Calculated properties

Within PW91, Li₈VO₆ [R-3] (+2.25% biaxial strain parallel to (0001)) (remark: doubtful: the average over energy may be far from the value at the Fermi level itself, and can even change the other way) is found to have an electronic density of states near the Fermi level (within about 0.4 eV) of 0.241 states/eV per atom.
Within GGA-PBEsol, YInN2 [R-3m] (at 4.5 GPa) is found to have a unit cell dimension a of 3.381 Å, a c-axis lattice parameter of 15.82 Å, a crystallographic density Dx of 7.372 g cm⁻³, a mean distance to the closest neighbouring atom of 2.353 Å, a shortest Y–X distance (X in the first shell) of 2.359 Å and a distance from yttrium to the furthest atom in its first coordination sphere of 2.359 Å.
WSeTe [P-3m1] (ordered P-3m1 structure with 0% unlike-atom pairs) was studied in LDA (remark: doubtful: it includes the strain energy of another functional's geometry), where its ΔHf equals -0.3 eV per atom.
Within GGA-PBE, SnGeO₄ [Cmmm] (+0.5% uniaxial strain parallel to [100]) is found to have a volume per atom of 11 Å³ per atom.
CdCl₂ [R-3m] (+3% biaxial strain parallel to (0001)) was studied in HSE06@PBE, where its calculated bandgap energy equals 4.5 eV. In experiments on unstrained CdCl2 (R-3m), the band gap is 6.4 eV (single crystal, near-normal-incidence reflectance).
Within MACE-MPA-0 (machine-learned potential), Hf₃InN₄ [Pm-3m] is found to have a lowest zone-center optical phonon frequency (negative if imaginary) of 87.02 cm^-1.
Within HSE06@PBE, Sr2HfZrO6 [I4/m] (-1.5% biaxial strain in the (001) plane) is found to have a calculated bandgap energy of 5.7 eV.
Within r²SCAN, cubic perovskite CaSnO₃ [Pm-3m] is found to have a volume per atom of 13 Å³ per atom. As measured, CaSnO3 (Pm-3m) has a volume of 10.97 Å³/atom (diffraction).
WSiAs [P4/nmm] was studied in GGA-PBEsol, where its bulk modulus B equals 186 GPa.
Within GGA-PBE, SnSi₃C₄ [P3m1] (ε_biax = +3% in the (0001) plane, all other strains zero) is found to have an E_strained − E_unstrained of 29.74 meV atom⁻¹ and an average in-plane normal stress (+ tensile, − compressive) of 12.47 GPa.
KLaHf2O6 [Pmm2] was studied in SevenNet-0 (machine-learned potential), where its ΔHf equals -3.3 eV per atom.
Within PBE+U, KScHf₂O₆ [I-42m] (remark: doubtful) is found to have an effective mass of electrons of 4.31 m_e.
Within GGA-PBE, AuGaO3 [C2/c] is found to have a volume per atom of 13 Å³ per atom.
Within PET-MAD-S 1.6 (machine-learned potential), HfTa₂NbC₄ [Cm] (-1.5% biaxial strain parallel to (001)) is found to have a volume per atom of 11 Å³ per atom.
Within AM05, wurtzite AlSb [P63mc] (+0.5% biaxial strain in the (11-20) plane) is found to have a hole eff. mass (directional harmonic avg.) of 0.209 m_e, an E_strained − E_unstrained of 0.513 meV atom⁻¹ and an average in-plane normal stress (+ tensile, − compressive) of 0.543 GPa. Experimentally, unstrained AlSb (F-43m) has a hole mass of 0.4 m_e.
Within rev-vdW-DF2, WReSe₄ [P-6m2] is found to have an electronic density of states near the Fermi level (within about 0.2 eV) of 0.580 states/eV per atom, a degree of spin polarisation around EF of 12.77 % and a largest single-site spin moment (m_max) of 0.364 Bohr magnetons.
GeSi₅N₈ [Pm] was studied in vdW-DF-C09, where its calculated Eg (direct) equals 4.158 eV.
Within PBE+SOC, PbSiO₃ [Pm-3m] (+0.8% biaxial strain parallel to (111)) is found to have a calculated Eg (direct) of 2.927 eV.
MnS [I-4m2] was studied in LDA (remark: doubtful: the gap is so narrow that the bands may be inverted), where its effective mass of electrons equals 1.95 m_e.
Within r²SCAN, K₂NaAsCl₆ [Fm-3m] (P = 4 GPa) is found to have a unit cell dimension a of 9.892 Å, a crystallographic density Dx of 2.668 g cm⁻³, a mean distance to the closest neighbouring atom of 2.648 Å, a shortest As–X distance (X in the first shell) of 2.423 Å, a distance from arsenic to the furthest atom in its first coordination sphere of 2.423 Å and a ΔV/V0 of -11.26 %.
ScBN2 [R3m] was studied in GGA-PBE, where its hole eff. mass (directional harmonic avg.) equals 2.795 m_e.
VMoN₂ [P4/mmm] (P = 6 GPa) was studied in revTPSS (remark: doubtful), where its average Fermi velocity equals 3.933 10⁵ m/s and its largest single-site spin moment (m_max) equals 0.808 Bohr magnetons.
cubic double perovskite Ba₂BiSbO₆ was studied in r²SCAN (remark: doubtful: it includes the strain energy of another functional's geometry), where its ΔHf equals -2.3 eV per atom.
Within HSE06@PBE, CdHgS₂ [Cm] is found to have a calculated Eg (direct) of 1.178 eV.